Calculated properties

formula & symmetry & system & theory & remark & average volume per atom [Å^3/atom] & lab value \\
\hline
NiSi2 & P4/mmm & - & PET-OMat-S (machine-learned potential) & - & 13.1 & NiSi2 (Fm-3m): volume 13.17 Å³/atom (diffraction) \\
ZnTe & - & - & PBEsol & - & 27.8 & volume 28.08 Å³/atom (diffraction) \\
SrPbTi$_{2}$O$_{6}$ & No. 99 & - & r2SCAN & - & 12.1 & - \\
Ag$_{2}$Se & No. 224 & - & r2SCAN & - & 30.0 & Ag2Se (P212121): volume 19.80 Å³/atom (diffraction) \\
HfSSe & C2/m & at 1.5 GPa & PET-MAD-S 1.6+D3(BJ) (machine-learned potential) & - & 22.9 & - \\
Pb$_{2}$SiC & No. 25 & [001] axis strained uniaxially by -3.6% & rev-vdW-DF2 & - & 23.1 & - \\
A15 Nb$_{3}$Ge & - & - & PBE & - & 17.2 & volume 17.25 Å³/atom (diffraction) \\
PO$_{2}$ & No. 225 & - & PET-MAD-S 1.6 (machine-learned potential) & - & 8.7 & - \\
Al$_{3}$Sb$_{2}$As & No. 156 & - & PBE & - & 27.9 & - \\
AlCu & P4/mmm & - & BLYP & - & 13.9 & AlCu (C2/m): volume 14.03 Å³/atom (diffraction) \\
Ni$_{2}$GaAl & No. 123 & biaxially strained by +2% in the (110) plane & RPBE & - & 12.7 & - \\
Cd$_{2}$ZnSe$_{3}$ & No. 119 & - & PBEsol & - & 26.1 & - \\
HfZrVRe3 & P63mc & +3% biaxial strain in the (0001) plane & PBEsol & - & 17.2 & - \\
chalcopyrite AgAlTe$_{2}$ & - & - & PBEsol & - & 29.9 & volume 29.31 Å³/atom (diffraction) \\
Ba$_{2}$TiNbO$_{6}$ & No. 123 & - & PBEsol & - & 13.0 & - \\
Li2SO & P63mc & - & WC & - & 12.2 & - \\
HfGeSi2O8 & I-4m2 & - & MACE-MPA-0+D3(BJ) (machine-learned potential) & - & 10.1 & - \\
SnSiGe2 & Cm & Cm order with 44% unlike pairs & MACE-MPA-0 (machine-learned potential) & - & 25.2 & - \\
Zn$_{2}$SSe & No. 156 & under an applied pressure of 3 GPa & PBEsol & - & 19.9 & - \\
PtCo$_{3}$Si$_{4}$ & No. 38 & biaxially strained by +1.5% in the (010) plane & MACE-MPA-0 (machine-learned potential) & - & 12.1 & - \\
In$_{2}$AlP$_{2}$Sb & No. 119 & biaxially strained by +1.5% in the (001) plane & PBE & - & 27.6 & - \\
NbWO$_{4}$ & No. 65 & [001] axis strained uniaxially by +1.5% & PET-OMAD-S (machine-learned potential) & - & 11.4 & - \\
Mg2ZnO3 & P3m1 & - & LDA & - & 11.5 & - \\
Mg$_{2}$TiSiO$_{6}$ & No. 146 & [0001] axis strained uniaxially by +2% & LDA & - & 9.4 & - \\
CoCuSn2 & P-3m1 & - & PET-MAD-S 1.6 (machine-learned potential) & - & 17.6 & - \\
Rb5AgTe3 & P-62m & at 2 GPa & r2SCAN & - & 41.3 & - \\
TiCrC2 & R-3m & - & r2SCAN & - & 9.1 & - \\
TiTaWN3 & Pm & at 4.5 GPa & MACE-MPA-0 (machine-learned potential) & - & 10.0 & - \\
IrSn$_{2}$ & No. 225 & under an applied pressure of 2 GPa & SCAN & - & 20.5 & IrSn2 (Fm-3m) at ambient pressure: volume 21.22 Å³/atom (diffraction) \\
LiTaO3 & Cmcm & - & PET-OMAD-S (machine-learned potential) & - & 13.9 & LiTaO3 (R3c): volume 10.56 Å³/atom (diffraction) \\
Ba$_{2}$ScNbS$_{6}$ & No. 225 & - & PBEsol & - & 23.4 & - \\
PdNi$_{3}$Si$_{4}$ & No. 6 & biaxially strained by -1.5% in the (001) plane & GFN1-xTB (tight binding) & doubtful: it relaxed to a cell whose proportions differ from the given one's by over 8% & 14.3 & - \\